{"compound": "tetragonal YSc2InN4", "space_group": "I4/mmm, tetragonal", "method": "PBE", "computed smallest direct gap [eV]": 0.700}
{"compound": "rhombohedral Ni2As2S3Se3", "space_group": "R3, rhombohedral", "system": "same cell size and shape as Ni2P2S3Se3", "method": "r2SCAN+rVV10", "mean distance to the nearest neighbour [Å]": 2.365, "mean distance from the As site to its 4 nearest neighbours [Å]": 2.575}
{"compound": "monoclinic TaNb2CN2", "space_group": "C2/m, monoclinic", "system": "P = 8 GPa", "method": "PBE", "longest distance from C to its first shell of neighbours [Å]": 2.189, "change in volume [%]": -2.438}
{"compound": "orthorhombic In3GaNAs3", "space_group": "Pmm2, orthorhombic", "method": "GFN1-xTB (tight binding)", "volume [Å³/atom]": 23.1}
{"compound": "rhombohedral CdZnS2", "space_group": "R3m, rhombohedral", "method": "r2SCAN", "density [g/cm³]": 4.489, "mean distance to the nearest neighbour [Å]": 2.402, "lattice constant a [Å]": 3.965, "lattice constant c [Å]": 39.44, "mean distance from the S site to its 4 nearest neighbours [Å]": 2.444}
{"compound": "Sc2SeTe2", "system": "two-dimensional structure", "method": "PBEsol", "remark": "doubtful", "electron affinity [eV]": 4.79}
{"compound": "trigonal Cd3MgS2Se2", "space_group": "P3m1, trigonal", "method": "MACE-MPA-0 (machine-learned potential)", "elastic constant C44 [GPa]": 13.23}
{"compound": "tetragonal Y2ScInN4", "space_group": "I-4m2, tetragonal", "method": "MS2", "volume [Å³/atom]": 13.4}
{"compound": "tetragonal InBAs2", "space_group": "P-4m2, tetragonal", "method": "PET-OMAD-S (machine-learned potential)", "volume [Å³/atom]": 20.1}
{"compound": "trigonal AuAg2In", "space_group": "P3m1, trigonal", "system": "-1.2% equibiaxial strain in (11-20)", "method": "PBE", "strain normal to the (11-20) plane [%]": 2.440}
{"compound": "orthorhombic WMoO6", "space_group": "Pmc21, orthorhombic", "system": "uniaxial strain ∥ [010]: +1%", "method": "HSE06", "computed smallest direct gap [eV]": 3.843}
{"compound": "tetragonal Ga4AlN5", "space_group": "I-4m2, tetragonal", "system": "-1.5% equibiaxial strain in (100)", "method": "SevenNet-l3i5 (machine-learned potential)", "volume [Å³/atom]": 11.3}
{"compound": "monoclinic ScAlO3", "space_group": "C2/m, monoclinic", "method": "RPBE", "remark": "doubtful: it includes the strain energy of another functional's geometry", "formation energy [eV/atom]": -3.13}
{"compound": "rock-salt SrTe", "space_group": "Fm-3m, cubic", "method": "PBEsol0", "computed band gap [eV]": 3.09, "experimental value": "smallest direct gap 3.6 eV (optical spectroscopy)"}
{"compound": "rhombohedral GdGa2AlO6", "space_group": "R3, rhombohedral", "method": "r2SCAN+D3(BJ)", "largest spin moment on one atom [μB]": 6.753}
{"compound": "cubic Cs2MoNaF6", "space_group": "Fm-3m, cubic", "system": "+1.2% equibiaxial strain in (111)", "method": "PBE", "largest spin moment on one atom [μB]": 1.710, "energy relative to the unstrained cell [meV/atom]": 1.050, "mean in-plane stress, positive in tension [GPa]": 0.740}